intermetallic PdPt₄ (C2/m)
functional: DFT-LDA
calculated band gap: 0.00 eV

calcium nitride (CaN₆) (Fddd), -3.6% isotropic strain within the (100) plane
functional: B3PW91
calculated smallest direct gap: 4.935 eV

iron gallium nitride (Fe₆Ga₂N) (P4/mmm)
functional: DFT-LDA
calculated band gap: 0.00 eV

ordered Ba₀.₅Sr₀.₅S₀.₅Te₀.₅ (R3m)
functional: DFT (PBEsol)
bulk modulus: 40 GPa

PSe₂ (R3̄m)
functional: HSE12s
calculated band gap: 0.00 eV

AlGeTaO₆ (P4₂nm), +3% axial strain in the [001] direction
functional: r2SCAN0
calculated smallest direct gap: 4.676 eV

N (P1̄), at 1 gigapascals
functional: r2SCAN+D3(BJ)
hole mass (harmonic mean over directions): 4.338 m_e

Ca2MgAu4Ga3 (P-4m2)
functional: BLYP
density of states within about 0.2 eV of the Fermi level: 0.468 states/eV per atom

ordered InP₀.₅As₀.₅ (P4/mmm)
functional: r2SCAN+D3(BJ)
formation energy: -0.14 eV/atom

ordered Rb₀.₅K₂.₅As (P3m1)
functional: r2SCAN meta-GGA
formation energy: -0.45 eV/atom

HNiO2 (Pmn21)
functional: BEEF-vdW
density of states within about 0.2 eV of the Fermi level: 0.309 states/eV per atom

barium uranium zinc oxide (Ba₂UZnO₆) (Fm3̄m), +4.5% isotropic strain within the (001) plane
functional: SevenNet-0 (machine-learned potential)
energy relative to the unstrained cell: 20.65 meV/atom
mean in-plane stress, positive in tension: 4.514 GPa

CBr₃F (Pnma), at 3 gigapascals
functional: rVV10
lowest optical phonon at the zone centre (negative if imaginary): 30.35 cm⁻¹

C₁₁H₁₅CuCl₂N₂O₂ (P1), at 4 gigapascals
functional: r2SCAN+D3(BJ)
remark: doubtful
hole mass (harmonic mean over directions): 3.288 m_e

Ni4BGe (P4/mmm)
functional: DFT (PBEsol)
density of states within about 0.2 eV of the Fermi level: 0.407 states/eV per atom

ZnGaF5 (Immm), +3% uniaxial strain along [100], other dimensions held
functional: PET-MAD-S 1.6+D3(BJ) (machine-learned potential)
energy relative to the unstrained cell: 7.427 meV/atom
uniaxial stress, positive in tension: 6.105 GPa

ordered SrSn₀.₅Ge₀.₅P₂ (I4̄)
functional: WC
formation energy: -0.55 eV/atom

beta-BeO, -3% axial strain in the [100] direction
functional: HSE06 hybrid DFT
calculated smallest direct gap: 9.279 eV
energy relative to the unstrained cell: 5.945 meV/atom
uniaxial stress, positive in tension: -8.539 GPa
observed: unstrained BeO (wurtzite, P63mc): band gap 10.6 eV

ZrSi₃C₄ (Amm2)
functional: GFN1-xTB (tight binding)
remark: doubtful
hole mass (harmonic mean over directions): 5.473 m_e

ordered Si₀.₅Ge₀.₅O₂ (I4̄), under +1.8% shear between [100] and [001]
functional: DFT (PBEsol)
mean electron effective mass: 0.55 m_e

Cr2Ru5Rh5 (P-4m2)
functional: DFT (PBEsol)
volume: 13.1 Å³/atom

cesium calcium tin oxide (Cs₂CaSnO₄) (P2/m)
functional: r2SCAN meta-GGA
calculated band gap: 2.58 eV

ScRh4In3 (R-3m), +6.75% shear strain between [1-100] and [0001]
functional: r2SCAN-L
remark: doubtful: the average over energy may be far from the value at the Fermi level itself, and can even change the other way
density of states within about 0.2 eV of the Fermi level: 0.486 states/eV per atom

CSe2 (P-3m1)
functional: DFT-LDA
formation energy: 1.32 eV/atom

intermetallic RuNi₃Cu₄ (P4̄m2)
functional: PET-OMat-S (machine-learned potential)
formation energy: 0.14 eV/atom

Cr2MoSe4Te2 (P3m1), at 4.5 GPa
functional: r2SCAN+rVV10
remark: not the ground state; doubtful
change in volume: -8.236 %

NbMo2Pt2Si6 (Cm)
functional: DFT (PBEsol)
formation energy: -0.43 eV/atom

ordered VSe₀.₂₅Te₁.₇₅ (P3m1)
functional: DFT-LDA
remark: doubtful: it includes the strain energy of another functional's geometry
formation energy: -0.32 eV/atom

A15 Nb
functional: HSE06 hybrid DFT
density of states within about 0.2 eV of the Fermi level: 0.781 states/eV per atom

La2AgHg (Fm-3m)
functional: r2SCAN meta-GGA
remark: doubtful
density of states within about 0.2 eV of the Fermi level: 0.946 states/eV per atom

ordered Mg₀.₄Cd₀.₂Zn₀.₄Se (I4̄m2)
functional: SevenNet-0 (machine-learned potential)
bulk modulus: 49 GPa

C18H10Cl2O2S2 (P-1), at 2 GPa
functional: rVV10
remark: doubtful
mean electron effective mass: 4.56 m_e